Calculated properties

| crystal | symmetry | system | method | remark | result | lab value |
|---|---|---|---|---|---|---|
| RuAl7 | Fmmm | - | HSE | doubtful: it includes the strain energy of another functional's geometry | heat of formation -0.27 eV per atom | - |
| indium chloride InCl | Cmcm | +1.5% (001) biaxial strain | r²SCAN | - | volume per atom 29.9 Å³/atom | unstrained InCl (P213): volume = 29.56 Å³/atom (diffraction) |
| intermetallic Ta5Cr | P4/mmm | - | MACE-MPA-0 (machine-learned potential) | - | volume per atom 17.1 Å³/atom | - |
| ordered Mg0.2Cd0.8S0.4Se0.6 | R3m | - | GGA-PBEsol | - | incompressibility 54 GPa | - |